Simulation summary

* dicopper oxide [#224], (001) biaxial strain, ε = +1.2%: DFT (LDA) calculated band gap 0.62 eV; vs measured: unstrained Cu2O (cuprite, Pn-3m): band gap = 2.1 eV
* Ba2ZnN2 (barium zinc nitride) [#139]: PET-MAD-S 1.6 (machine-learned potential) volume 22.4 Å³/atom; vs measured: volume = 22.51 Å³/atom (diffraction)
* CdMnO2 (cadmium manganese oxide) [#47]: DFT (PBEsol) net magnetic moment 0.00 μB/atom
* In6TeSe2S3 [#8], uniaxial [100] strain of -2.4%: DFT (LDA) calculated smallest direct gap 0.331 eV
* InAl3P4 (indium aluminum phosphide) [#156], (11-20) biaxial strain, ε = +2%: DFT (PBE) volume 22.8 Å³/atom
* GeBi2Te4, atomically thin sheet, uniaxial ε = +1% along the shortest lattice translation: hybrid DFT (HSE06) (remark: doubtful: the k-points may have missed a band edge, or a crossing of bands) ionization energy 5.47 eV
* Nb4Te3SSe4, atomically thin sheet, ε_xx = +3.2%, other strain components zero, x ∥ shortest lattice vector: DFT (PBEsol) (remark: doubtful) work function 4.93 eV
* Zn2PH [#187]: DFT (PBEsol) density of states within about 0.2 eV of the Fermi level 0.078 states/eV per atom
* SnGeSe2 [#26]: HSE06@PBE calculated band gap 1.13 eV
* In2BSb3 [#164], (11-20) biaxial strain, ε = +1%: PET-OMAD-S (machine-learned potential) energy relative to the unstrained cell 1.079 meV/atom, mean in-plane stress, positive in tension 0.737 GPa
* PbSiS3 [#161], uniaxial [0001] strain of +2%: DFT (PBEsol) mean transverse strain -0.455 %
* Au2GaAlO4 [P-3m1]: SevenNet-l3i5 (machine-learned potential) shear modulus (Hill average) 57.61 GPa, Young's modulus (Hill average) 155.1 GPa, elastic constant C11 243.3 GPa, elastic constant C12 111.0 GPa, elastic constant C13 112.5 GPa, elastic constant C33 384.5 GPa
* Sr2IrNiO6 [I4/m]: DFT (PBE) (remark: doubtful) spin polarisation near the Fermi level 20.91 %
* Ni3Sb (nickel antimonide) [#194], (0001) biaxial strain, ε = +1%: PET-OMAD-S (machine-learned potential) energy relative to the unstrained cell 2.054 meV/atom, mean in-plane stress, positive in tension 2.569 GPa
* BiNbTe4 [P-6m2]: PBE+D3(BJ) density 8.092 g/cm³, mean distance to the nearest neighbour 2.968 Å, lattice constant a 3.660 Å, lattice constant c 14.37 Å, mean distance from the Nb site to its 6 nearest neighbours 2.791 Å
* RuNi2Cd intermetallic [#225]: RPBE net magnetic moment 0.67 μB/atom